* Sc4Ga3 [R-3]: DFT (r2SCAN) shear modulus 40.1 GPa, Young's modulus 103 GPa, Poisson ratio 0.28, density 4.74 g/cm³, hydrostatic bulk modulus 79.2 GPa, universal anisotropy index 1.4
* ScRhCuZn [I-4m2]: DFT (r2SCAN) shear modulus 48.1 GPa, Young's modulus 129 GPa, Poisson ratio 0.34, density 7.85 g/cm³, hydrostatic bulk modulus 139 GPa, universal anisotropy index 1.7
* CrOCl [Pmmn]: r²SCAN+U+rVV10 shear modulus 35.7 GPa, Young's modulus 86.6 GPa, Poisson ratio 0.21, density 3.62 g/cm³, hydrostatic bulk modulus 31.4 GPa, universal anisotropy index 5.9 [experimental value: density = 3.5 g/cm³, bulk modulus = 29 GPa (orthorhombic FeOCl-type layered ambient phase, single crystal, single-crystal x-ray diffraction in diamond anvil cell)]
* Y4RuCu2In [R-3m]: DFT (r2SCAN) shear modulus 32.2 GPa, Young's modulus 85.3 GPa, Poisson ratio 0.32, density 6.60 g/cm³, hydrostatic bulk modulus 79.8 GPa, universal anisotropy index 0.37
* FeCo2 [P-3m1]: DFT (r2SCAN) shear modulus 99.9 GPa, Young's modulus 257 GPa, Poisson ratio 0.29, density 8.55 g/cm³, hydrostatic bulk modulus 200 GPa, universal anisotropy index 0.87
* Sc3Ru2Al [P4/mmm]: DFT (r2SCAN) shear modulus 60.0 GPa, Young's modulus 154 GPa, Poisson ratio 0.28, density 5.79 g/cm³, hydrostatic bulk modulus 118 GPa, universal anisotropy index 0.12
* Ti4MnRu5 [P4/mmm]: DFT (r2SCAN) shear modulus 111 GPa, Young's modulus 284 GPa, Poisson ratio 0.28, density 8.72 g/cm³, hydrostatic bulk modulus 216 GPa, universal anisotropy index 0.19
* Hf4Zr3In [Immm]: DFT (r2SCAN) shear modulus 45.5 GPa, Young's modulus 119 GPa, Poisson ratio 0.31, density 10.2 g/cm³, hydrostatic bulk modulus 103 GPa, universal anisotropy index 1.5
* Ca2MgAu4Al3 [P-4m2]: DFT (r2SCAN) shear modulus 17.6 GPa, Young's modulus 49.3 GPa, Poisson ratio 0.40, density 7.80 g/cm³, hydrostatic bulk modulus 79.1 GPa, universal anisotropy index 0.98
* Y8Sn5Sb [I-4]: DFT (r2SCAN) shear modulus 36.1 GPa, Young's modulus 91.4 GPa, Poisson ratio 0.26, density 5.92 g/cm³, hydrostatic bulk modulus 64.5 GPa, universal anisotropy index 0.24
* Hf5Si4 [P41212]: DFT (r2SCAN) shear modulus 95.0 GPa, Young's modulus 236 GPa, Poisson ratio 0.24, density 10.5 g/cm³, hydrostatic bulk modulus 153 GPa, universal anisotropy index 0.03
* La2FeAgN [P4/mmm]: DFT (r2SCAN) shear modulus 38.8 GPa, Young's modulus 101 GPa, Poisson ratio 0.31, density 7.18 g/cm³, hydrostatic bulk modulus 85.6 GPa, universal anisotropy index 1.1